Formula  Space group  Case  expt.  Functional  Remark  Result
Na2IrO3  C2/m  -  ordered moment 0.22 μB (for Ir, at a low temperature, by neutron diffraction, on a single crystal)  r²SCAN  -  density of states within about 0.4 eV of the Fermi level 0.342 states/eV per atom; spin polarisation near the Fermi level -65.87 %; largest spin moment on one atom 0.451 μB
TiWAl2  P4/mmm, #123  -  -  GGA-PBE  doubtful  density of states within about 0.2 eV of the Fermi level 0.742 states/eV per atom; mean Fermi velocity 3.097 10⁵ m/s
Ti2AlN  P6_3/mmc, #194  -3% isotropic strain within the (0001) plane  -  PET-MAD-S 1.6 (machine-learned potential)  -  volume 12.6 Å³/atom
ordered Cs0.5Rb0.5PbBr3  P4/mmm, #123  -  -  PBE+D3(BJ)  -  hole mass (harmonic mean over directions) 0.141 m_e
TiVP2  Imm2  +2.4% biaxial strain in the (010) plane  -  DFT-LDA  doubtful: the smearing may have much effect on the result  density of states within about 0.2 eV of the Fermi level 0.979 states/eV per atom; mean Fermi velocity 1.751 10⁵ m/s; largest spin moment on one atom 0.000 μB
LiCrS2  C2/m  -  LiCrS2 (ordered NiAs type, P-3m1): density 3.26 g/cm³ (X-ray density, X-ray diffraction)  GGA-PBEsol  -  lattice constant a 5.819 Å; lattice constant b 3.441 Å; lattice constant c 5.958 Å; density 3.426 g/cm³; mean distance to the nearest neighbour 2.418 Å; β of the conventional cell 90.45 °
AgF2  P4_2/mnm, #136  -  AgF2 (Pbca): density 5.942 g/cm³ (293 K)  PBE+D3(BJ)  -  density 5.388 g/cm³; mean distance to the nearest neighbour 2.071 Å; lattice constant a 5.025 Å; lattice constant c 3.561 Å; shortest distance from Ag to another atom 2.071 Å
BiHF2  P4/mmm, #123  -  -  GGA-PBE  -  volume 22.4 Å³/atom
spinel Ge3N4  -  -  -  GGA-PBE  -  energy relative to the P63/m structure 67.33 meV/atom
Ti2MnIr  P4/mmm, #123  -  -  PET-OMat-S (machine-learned potential)  -  volume 14.1 Å³/atom
Ga3AsSb2  I-4m2  -  -  GGA-PBE  without LO-TO splitting  top optical phonon 233 cm-1
AlGaMgO4  R3m, #160  under 3 GPa  -  GGA-PBEsol  -  hole mass (harmonic mean over directions) 1.044 m_e
BAl5P6  Cm, #8  -  -  GGA-PBE  -  density 2.388 g/cm³; mean distance to the nearest neighbour 2.251 Å; lattice constant a 14.03 Å; lattice constant b 3.757 Å; lattice constant c 9.091 Å; β of the conventional cell 105.8 °
CuFeZr2O6  R3  -  -  GGA-PBE  -  largest spin moment on one atom 3.716 μB
SnPbGe2  P-4m2  -  -  GGA-PBEsol  -  volume 30.0 Å³/atom
PdNi3GeSi  Pmma, #51  under 6 GPa  -  r²SCAN  -  volume 11.9 Å³/atom